First-principles data

1. WTa₂N₃ (P3), -4.5% biaxial strain in the (0001) plane: r²SCAN volume 10.6 Å³ per atom
2. FeRuBa₂O₆ (Fm-3m), -0.75% uniaxial strain along [111]: PET-OMat-S (machine-learned potential) volume 13.2 Å³ per atom
3. NbHfAgC (P2/m): r2SCAN+SOC volume 15.9 Å³ per atom
4. Ti2AlC MAX phase (P63/mmc), -2% uniaxial strain along [1-100]: MS-PBEl volume 13.8 Å³ per atom
5. YLaO₃ (P3m1): MACE-MPA-0 (machine-learned potential) volume 15.3 Å³ per atom
6. Hf5Bi4 (I4/m), -0.8% biaxial strain in the (001) plane: HSE06 volume 25.8 Å³ per atom
7. Li₂IrMg (F-43m): mBEEF volume 14.2 Å³ per atom
8. InSiTe₃ (C2/m): rev-vdW-DF2 volume 31.7 Å³ per atom
9. SiBi₄Te₇ (P-3m1), at 4 GPa: rev-vdW-DF2 volume 30.3 Å³ per atom
10. AlYO₃ (Pnma), -0.5% biaxial strain in the (001) plane: HSE06 volume 10.1 Å³ per atom [measured: unstrained AlYO3 (P63/mmc): volume 12.34 Å³/atom (diffraction)]
11. ordered PbS₀.₄Se₀.₂Te₀.₄ (I4mm), +2% biaxial strain in the (110) plane: MACE-MPA-0 (machine-learned potential) volume 32.8 Å³ per atom
12. ZrTiCN (R3m), -0.8% uniaxial strain along [1-100]: r²SCAN volume 11.2 Å³ per atom
13. Ga5N3P2 (R3m), -1.5% biaxial strain in the (0001) plane: SevenNet-l3i5 (machine-learned potential) volume 14.8 Å³ per atom
14. monoclinic BaBiO3 (C2/m): PBEsol volume 16.4 Å³ per atom [measured: volume 16.51 Å³/atom (diffraction)]
15. ordered MgTe₀.₂Se₀.₈ (Immm), +1% biaxial strain in the (100) plane: PBEsol volume 21.6 Å³ per atom
16. ordered Hf₀.₅Ti₁.₅CSe (P3m1): MS-PBEl volume 14.1 Å³ per atom
17. SnV (I4/mmm): PET-MAD-S 1.6 (machine-learned potential) volume 19.1 Å³ per atom
18. Cu₃MoTi₃ (R3m), at 3 GPa: MACE-MPA-0 (machine-learned potential) volume 14.5 Å³ per atom
19. Zr5Rh4Co (P4/mmm): PBEsol volume 16.9 Å³ per atom
20. Hg₃BeTeSe₃ (Cm): PBEsol volume 26.9 Å³ per atom
21. Ag5PO4Se (P4/nmm): mBEEF volume 16.3 Å³ per atom
22. Hf₂B₃C (Imm2), -2% uniaxial strain along [010]: PET-OMat-S (machine-learned potential) volume 9.5 Å³ per atom
23. AlZn₂Hf₅ (I4/mmm): PET-MAD-S 1.6 (machine-learned potential) volume 18.9 Å³ per atom
24. HfFe4Al8 (I4/mmm), at 5 GPa: PBEsol volume 13.2 Å³ per atom
25. ordered Ba₁.₅Ca₀.₅Ti₂O₅ (I4/mmm): r²SCAN volume 14.0 Å³ per atom
26. dreyerite (VBiO₄): PET-OMat-S (machine-learned potential) volume 14.9 Å³ per atom [measured: volume 14.63 Å³/atom (diffraction)]
27. Ga₃ZnNi₄La₂ (P-4m2), +1.2% uniaxial strain along [110]: MACE-MPA-0 (machine-learned potential) volume 17.8 Å³ per atom
28. PtBa₄ (Pm-3m), -0.75% biaxial strain in the (001) plane: r²SCAN volume 51.3 Å³ per atom
29. Sn₂NiPdLa₂ (P-6m2): r²SCAN (remark: doubtful: it relaxed to a cell whose proportions differ from the given one's by over 8%) volume 25.1 Å³ per atom
30. C₁₅H₁₀O₂ (P-1), at 3 GPa: HSE06+D3 volume 8.2 Å³ per atom [measured: C15H10O2 (P-1) at ambient pressure: volume 9.78 Å³/atom (296 K, diffraction)]
31. NbSTe (F-43m): AM05 volume 24.2 Å³ per atom
32. TaLaN₂O (Fmmm), +1.5% biaxial strain in the (100) plane: r²SCAN volume 13.4 Å³ per atom